Simulation summary

At the r2SCAN+rVV10 level, monoclinic I2Sn in C2/m, #12 shows a computed least direct gap with spin-orbit coupling of 1.91 eV. Measurements on I2Sn (layered 2H-PbI2 type (1T) monolayer, P-3m1) find a band gap of 2.94 eV (monolayer, film, scanning tunnelling spectroscopy).
At the r2SCAN+SOC level, monoclinic C8H14N2O7S2 in P2/c, #13 shows a r2SCAN gap with the coupling of 3.91 eV.
At the r2SCAN level, Sc3Sn7 in Cmmm shows a formation energy of -0.38 eV per atom.
According to r2SCAN, V5Cr4Ru in P4/mmm has an interband ε2 (3 eV) of 32 and an interband ε2 (5 eV) of 10.
According to r2SCAN, rhombohedral CdF6Ir in R-3, #148 has an other spins edge below the valence band top of 0.29 eV and an other spins edge above the conduction band bottom of 2.18 eV.
At the r2SCAN+rVV10 level, monoclinic Au2BrIK4 in P2/m, #10 shows a hole mass (along b) of 1.9 m_e, a hole mass (at 14° from [10−1]) of 4.3 m_e and a hole mass (at 14° from [101]) of 9.2 m_e.
At the r2SCAN level, monoclinic BaF7Sb in P2_1/c, #14 shows a nearest neighbours (Sb–F) of 1.88 Å and a nearest neighbours (Ba–F) of 2.43 Å.
According to r2SCAN+rVV10, tetragonal Cl7Mg2Rb3 in I4/mmm, #139 has a nearest neighbours (Mg–Cl) of 2.47 Å and a nearest neighbours (Rb–Cl) of 3.24 Å.
According to r2SCAN, Nb4GaSb2 in I4/mcm has a plasma frequency of 2.40 eV, a rms Fermi velocity of 3.55 ×10⁵ m/s, a resistivity times mean free path of 34.4 ×10⁻¹⁶ Ω m², a lowest plasma frequency of 1.61 eV, a highest plasma frequency of 3.47 eV and a resistivity times mean free path along best axis of 18.4 ×10⁻¹⁶ Ω m².
According to r2SCAN, cubic GaPtTa6 in Pm-3, #200 has an interband ε2 (3 eV) of 17 and an interband ε2 (5 eV) of 11.
According to r2SCAN, orthorhombic AuFePd in Cmcm, #63 has a magnetic moment of 1.16 μB per atom.
At the r2SCAN level, rhombohedral CdF3Tl in R3c, #161 shows a distance to the next valence band of 0.00 eV.